Computed values

1. tetragonal BaCu3Si (No. 129): SevenNet-0 (machine-learned potential) lowest optical phonon frequency at Γ (imaginary shown as negative) 41.36 cm-1
2. trigonal YLuN2 (No. 164), +1.2% biaxial strain in the (0001) plane: WC computed energy band gap 0.00 eV
3. trigonal CaYZn2Ga2 (No. 164): SevenNet-l3i5 (machine-learned potential) elastic stiffness constant C44 21.82 GPa, Hill-averaged Poisson ratio 0.304, polycrystalline P-wave velocity 4.073 km s⁻¹, polycrystalline transverse sound velocity 2.163 km s⁻¹, ΘD (elastic) 259.8 K
4. triclinic C10H14MgN4O8 (No. 2), +0.75% biaxial strain in the (001) plane: CAM-B3LYP computed energy band gap 8.08 eV
5. Ag2Al2STe3 (P1), P1 order with 50% unlike pairs: HSE06 cell volume per atom 28.2 A^3/atom
6. orthorhombic FeZn3O4 (No. 38), spins parallel: PBEsol a-axis lattice constant 3.152 Å, unit cell dimension b 6.494 Å, unit-cell parameter c 9.285 Å, calculated density 5.521 g/cm³, ⟨dNN⟩ 1.952 Å
7. davemaoite (CaSiO3) (No. 221), at 3 GPa: rigid-ion Morse (force field) cell volume per atom 9.5 A^3/atom; vs observed: CaSiO3 (P-1) at ambient pressure: volume = 12.56 Å³/atom (diffraction)
8. orthorhombic C2H6Cl5SeTa (No. 36), -2% biaxial strain in the (001) plane: r2SCANh computed Eg^dir 3.207 eV
9. tetragonal LaAgS (No. 129): r2SCAN+D3(BJ) D(E) averaged from about 0.2 eV below to about 0.2 eV above EF 0.158 states/eV per atom
10. rhombohedral Ta3Ti3Ir2 (No. 155), on the lattice of Zr3Ti3Ir2: r²SCAN D(E) averaged from about 0.2 eV below to about 0.2 eV above EF 0.815 states/eV per atom
11. orthorhombic ordered Sc0.2Al0.8N (No. 71): M11 reflectivity at 589 nm 9.896 %, index of refraction n for 589 nm light 1.918, imaginary refractive index (589 nm) 0.000, index of refraction n for 193 nm light 2.043, imaginary refractive index (193 nm) 0.000; vs observed: Sc0.2Al0.8N (wurtzite, P63mc): refractive index = 2.124 (film, at 1550 nm, in the basal plane, prism coupling)
12. monoclinic ordered Sn0.5Ge0.5Se (No. 11): r2SCAN+rVV10 energy relative to the ordered P21/c structure 10.66 meV atom⁻¹
13. rhombohedral BaGa2B2O7 (No. 155): r²SCAN computed energy band gap 4.50 eV
14. hexagonal Bi2GeN (No. 194): r²SCAN D(E) averaged from about 0.2 eV below to about 0.2 eV above EF 0.382 states/eV per atom
15. AgF2H (R-3m): PBEsol lowest optical phonon frequency at Γ (imaginary shown as negative) 108.0 cm-1, average high-frequency dielectric constant 2.477, orientationally averaged refractive index in the long-wavelength limit 1.574
16. VRu2Zn (Fm-3m): HSE06 cell volume per atom 13.1 A^3/atom
17. tetragonal Fe4Pt5Ni (No. 123): PET-OMat-S (machine-learned potential) G_VRH 84.96 GPa, Hill-averaged Young's modulus 220.5 GPa, elastic stiffness constant C11 323.2 GPa, elastic stiffness constant C12 60.66 GPa, elastic stiffness constant C13 148.3 GPa, elastic stiffness constant C33 281.6 GPa
18. SrCaPt4Sb4 (P4mm): r²SCAN a-axis lattice constant 4.680 Å, unit-cell parameter c 10.53 Å, calculated density 10.04 g/cm³, ⟨dNN⟩ 2.798 Å, smallest first-neighbour distance of antimony 2.593 Å, distance from Sb to its farthest first-shell neighbor 2.705 Å
19. trigonal CdZn5S5Se (No. 156): PBEsol (remark: doubtful) total (electronic + ionic) dielectric constant 9.3
20. Zr6Al2PN (C2/m): PBEsol cell volume per atom 18.5 A^3/atom
21. ZrSe3 (Cmcm), at 4 GPa: GFN1-xTB (tight binding) cell volume per atom 20.2 A^3/atom; vs observed: ZrSe3 (P21/m) at ambient pressure: volume = 23.74 Å³/atom (diffraction)
22. tetragonal VPO5 (No. 135), +2% uniaxial strain along [001]: DD-r2SCANH computed energy band gap 4.50 eV
23. pyrite-type SiO2 (No. 205): LDA computed energy band gap 4.62 eV; vs observed: SiO2 (phase not stated): band gap = 9.0 eV (indirect)
24. monoclinic C8H10 (No. 14), at 2 GPa: r2SCAN+D3(BJ) cell volume per atom 7.4 A^3/atom; vs observed: C8H10 (P21/c) at ambient pressure: volume = 9.18 Å³/atom (160 K, diffraction)